Computed values

[r2SCAN meta-GGA] Os1 Te3 Zr5 (No. 12): shear modulus of elasticity = 32 GPa, elastic modulus (E) = 84 GPa
[r2SCAN meta-GGA] RbSc2Ti3N6 (P63/mmc): shear modulus of elasticity = 117 GPa, elastic modulus (E) = 291 GPa
[r2SCAN meta-GGA] Al3 Sr1 (No. 194): shear modulus of elasticity = 36 GPa, elastic modulus (E) = 89 GPa
[r2SCAN meta-GGA] B2 Hf3 In1 N1 Pb1 (No. 160): shear modulus of elasticity = 84 GPa, elastic modulus (E) = 203 GPa
[r2SCAN meta-GGA] Cd1 Ge2 O5 (No. 55): shear modulus of elasticity = 77 GPa, elastic modulus (E) = 203 GPa
[r²SCAN+D4] Bi2 Cl1 Nb1 O5 (No. 2): shear modulus of elasticity = 42 GPa, elastic modulus (E) = 104 GPa
[r2SCAN meta-GGA] NaLa2Pd3 (Cmcm): shear modulus of elasticity = 15 GPa, elastic modulus (E) = 42 GPa
[r²SCAN+U+rVV10] Cu3Mg(OH)6Cl2 (P-3m1): shear modulus of elasticity = 29 GPa, elastic modulus (E) = 74 GPa
[r2SCAN meta-GGA] Al1 Rh2 Tl1 (No. 123): shear modulus of elasticity = 58 GPa, elastic modulus (E) = 156 GPa
[r2SCAN meta-GGA] Co1 Fe3 Sc2 (No. 166): shear modulus of elasticity = 76 GPa, elastic modulus (E) = 190 GPa
[r²SCAN+rVV10] Rb4CaBiI3 (P4/nmm): shear modulus of elasticity = 6 GPa, elastic modulus (E) = 16 GPa
[r2SCAN meta-GGA] V4Mn3Fe (Im-3m): shear modulus of elasticity = 86 GPa, elastic modulus (E) = 198 GPa
[r²SCAN+rVV10] Ba2 Li6 Sr1 Te6 (No. 148): shear modulus of elasticity = 19 GPa, elastic modulus (E) = 47 GPa
[r²SCAN+rVV10] S5 V2 (No. 164): shear modulus of elasticity = 18 GPa, elastic modulus (E) = 44 GPa
[r2SCAN meta-GGA] Ge1 O47 Zr24 (No. 1): shear modulus of elasticity = 79 GPa, elastic modulus (E) = 208 GPa
[r²SCAN+rVV10] Al1 H1 O2 (No. 11): shear modulus of elasticity = 72 GPa, elastic modulus (E) = 183 GPa; vs measured: Al1 H1 O2 (Pmn21): shear modulus = 145.2 GPa (single crystal, Brillouin scattering)